r2SCAN+rVV10 predicts that Nb3OBr7 [P3m1] has a volume of 24.3 A^3/atom.
r2SCAN meta-GGA gives triclinic La2MoO4(SeO3)2 [P-1] a volume of 15.3 A^3/atom.
r2SCAN meta-GGA predicts that cubic VIrGe [F-43m] has a volume of 16.2 A^3/atom.
r2SCAN+rVV10 gives MnSc7Br12 [R-3] a volume of 26.2 A^3/atom.
r2SCAN+U+rVV10 gives triclinic BeInVF6 [P1] a volume of 14.5 A^3/atom.
r2SCAN+rVV10 predicts that K2BePo2 [Ibam] has a volume of 34.8 A^3/atom.
r2SCAN+rVV10 gives Ca2Y3Se6 [C2/m] a volume of 26.5 A^3/atom.
r2SCAN+rVV10 predicts that rhombohedral Bi2MgSe4 [R-3m] has a volume of 26.7 A^3/atom.
r2SCAN meta-GGA gives monoclinic NaAg2YF6 [C2/m] a volume of 14.9 A^3/atom.
r2SCAN meta-GGA predicts that Sr5(PO4)3Cl [P63/m] has a volume of 14.5 A^3/atom. In experiments on Sr5(PO4)3Cl (P63/m), the volume is 14.44 Å³/atom (diffraction).
r2SCAN meta-GGA predicts that rhombohedral ordered AuGa0.5Al0.5 [R3m] has a volume of 18.1 A^3/atom.
r2SCAN meta-GGA predicts that tetragonal Cu3Zn5 [P4/mmm] has a volume of 12.8 A^3/atom.
r2SCAN meta-GGA gives monoclinic Na3AgF7 [Cm] a volume of 13.7 A^3/atom.
r2SCAN meta-GGA gives hexagonal TiRhAs [P-62m] a volume of 15.0 A^3/atom. Measurements on TiRhAs (Pnma) find a volume of 14.88 Å³/atom (diffraction).
r2SCAN+rVV10 gives triclinic C18H28CoF6O6 [P-1] a volume of 8.8 A^3/atom.
r2SCAN meta-GGA gives monoclinic Tl2Ag2PtO6 [C2/m] a volume of 16.1 A^3/atom.
r2SCAN meta-GGA gives orthorhombic ScHf2Co [Pnma] a volume of 19.6 A^3/atom.
r2SCAN meta-GGA predicts that YRhIr2Ga4 [R-3m] has a volume of 16.3 A^3/atom.
r2SCAN meta-GGA predicts that monoclinic Ni2Pt4Cu3 [C2/m] has a volume of 13.2 A^3/atom.
r2SCAN+rVV10 predicts that monoclinic KUOS2 [P21/m] has a volume of 24.8 A^3/atom.
r2SCAN meta-GGA predicts that ZrAu6In [Pmm2] has a volume of 18.3 A^3/atom.
r2SCAN meta-GGA predicts that Hf6CoBi2 [P-62m] has a volume of 21.2 A^3/atom.
r2SCAN meta-GGA gives tetragonal ordered MnNi2Ga0.5Al0.5 [P4/mmm] a volume of 12.0 A^3/atom.
r2SCAN meta-GGA gives rhombohedral TmAu3Al7 [R-3c] a volume of 17.7 A^3/atom. In experiments on it, the volume is 17.56 Å³/atom (diffraction).
r2SCAN meta-GGA gives trigonal VCrP2 [P-3m1] a volume of 14.2 A^3/atom.
r2SCAN meta-GGA predicts that tetragonal Pt6GaBi [P4/mmm] has a volume of 16.3 A^3/atom.
r2SCAN meta-GGA predicts that Sr6Zn2N [P21/c] has a volume of 35.2 A^3/atom.
r2SCAN meta-GGA gives monoclinic K4ReO4 [C2/m] a volume of 19.5 A^3/atom.
r2SCAN meta-GGA gives tetragonal Nb3Cu2 [I4/mmm] a volume of 15.7 A^3/atom.
r2SCAN+rVV10 predicts that monoclinic CsTlSe4 [Cm] has a volume of 31.4 A^3/atom.
r2SCAN+rVV10 predicts that Tl3PuSb2S6 [P-1] has a volume of 26.6 A^3/atom.
r2SCAN meta-GGA gives trigonal AgTaF6 (silver hexafluorotantalate) [P-31c] a volume of 16.3 A^3/atom. In the lab, AgTaF6 (P42/mcm) shows a volume of 14.98 Å³/atom (diffraction).